crystal	symmetry	system	method	formation energy per atom [eV atom⁻¹]	measured
TaSi₂	I4/mmm	no spin	r2SCAN+rVV10	-0.40	TaSi2 (P6222): formation enthalpy = -116 kJ/mol, or -0.401 eV/atom (298.15 K)
Sc₂MgPo₂Te₂	R3̄m	-	r2SCAN+rVV10	-1.09	-
LaY₂Pd	Pnma	-	DFT (r2SCAN)	-0.46	-
CdThV₂O₈	I4̄m2	-	r2SCAN+rVV10	-2.84	-
AgSb₃P₁₂	Pnma	-	DFT (r2SCAN)	0.01	-
NaVN₂	I4̄2d	-	DFT (r2SCAN)	-0.90	-
Rb₂Cu₉S₆	Pmm2	-	DFT (r2SCAN)	-0.45	-
rutile (TiO₂)	-	-	r2SCAN+rVV10	-3.37	formation enthalpy = -943.9 kJ/mol (298 K, CODATA review of thermochemical data)
TlCl	Cmcm	-	r2SCAN+rVV10	-1.20	TlCl (Pm-3m): formation enthalpy = -48.62 kcal/mol, or -1.054 eV/atom
CaYGeBr	P3m1	-	DFT (r2SCAN)	-1.19	-
Li₂Sr₂Ta₃O₁₀	I4/mmm	-	DFT (r2SCAN)	-3.08	-
KNa₂BN₂	I4/mmm	-	r2SCAN+rVV10	-0.68	-
BaPaIr₂	Pmmn	-	DFT (r2SCAN)	-0.64	-
AgCu₂I₃	Imm2	-	r2SCAN+rVV10	-0.19	-
CsCuO	Cmcm	-	r2SCAN+rVV10	-1.09	-
Heusler Co₂HfSn	-	-	DFT (r2SCAN)	-0.39	-
ScNiAs	P6̄2m	-	DFT (r2SCAN)	-1.05	-
CsLuTe₂	P3̄m1	-	r2SCAN+rVV10	-1.56	-
AgHg	Pmma	-	DFT (r2SCAN)	0.05	-
YScAl2O6	P21/m	-	DFT (r2SCAN)	-3.59	-
Lu2MgS4	Fd-3m	-	DFT (r2SCAN)	-2.15	-
Sr₃In₂O₅Br₂	I4/mmm	-	r2SCAN+rVV10	-2.43	-
LiPaN₂	Fm3̄m	-	r2SCAN+rVV10	-1.40	-
KLi₅O₃	P4/nmm	-	DFT (r2SCAN)	-1.82	-
BiBO₃	R3̄c	-	r2SCAN+rVV10	-2.01	-
Si4BC4P	R3m	-	DFT (r2SCAN)	-0.28	-
Ti₂AlN MAX phase	-	-	r2SCAN+rVV10	-1.33	-
LaSeF	P6₃/mmc	-	DFT (r2SCAN)	-3.35	-
LaScSb	P4/nmm	-	r2SCAN+rVV10	-1.03	-
Rh₂PdPt	R3m	-	DFT (r2SCAN)	0.01	-
ThTeF₂	Cmcm	-	r2SCAN+D4	-3.32	-
Pb₂AlSbO₆	Fm3̄m	-	r2SCAN+rVV10	-1.92	-